DFT results

We ran HSE06 on LiNbCoAl (space group F-43m) (-2.4% uniaxial strain along [110], other dimensions held) and found that its theoretical smallest direct gap is 1.419 eV, its median energy of optical excitations is 2.922 eV, its elastic strain energy is 7.831 meV per atom and its longitudinal stress in uniaxial tension (+) or compression (−) is -8.077 GPa. When F4K2O2Os (space group C2/m, no. 12) is calculated with DD-r2SCANH, the theoretical smallest direct gap is 5.715 eV. We ran HSE06 on Ag2SeSiTe2 (space group Cmc21, no. 36) (+1.6% biaxial strain in (100), no Poisson relaxation) and found that its theoretical smallest direct gap is 1.319 eV. When Be2HgZn2Se5 (space group R3m) (-0.75% uniaxial strain along [11-20]) is calculated with r2SCAN, the theoretical smallest direct gap is 1.004 eV. When AlGa2PTe3 (space group Cm, no. 8) (cell parameters taken from Ga2AlPSe3) is calculated with HSE06, the theoretical smallest direct gap is 0.759 eV. When As2LaLi3 (space group P-3m1, no. 164) is calculated with GW (G0W0@HSE06), the theoretical smallest direct gap is 1.505 eV and the median energy of optical excitations is 4.008 eV. We ran PBEsol on Al2Ba2O5 (space group P4/mmm, no. 123) and found that its theoretical smallest direct gap is 1.142 eV. We ran LDA on C3H6N8O6 (space group P-1, no. 2) and found that its theoretical smallest direct gap is 1.872 eV. We ran PBEsol on CdMgO4Zn2 (space group R3m, no. 160) ((11-20) in-plane biaxial strain of +3%) and found that its theoretical smallest direct gap is 0.215 eV. We ran PBEsol on AlKTe2 (space group P42/m, no. 84) ((001) in-plane biaxial strain of +3%) and found that its theoretical smallest direct gap is 2.316 eV. We ran HSE06 on Cd2HgZn2Se5 (space group R3m) (on the lattice of Mg2HgZn2Se5) and found that its theoretical smallest direct gap is 1.210 eV. We ran DD-RSH-CAM on chalcopyrite silver aluminum selenide (space group I-42d, no. 122) ((001) in-plane biaxial strain of -0.5%) and found that its theoretical smallest direct gap is 2.685 eV. When unstrained AgAlSe2 (I-42d) is measured, the band gap is 2.55 eV.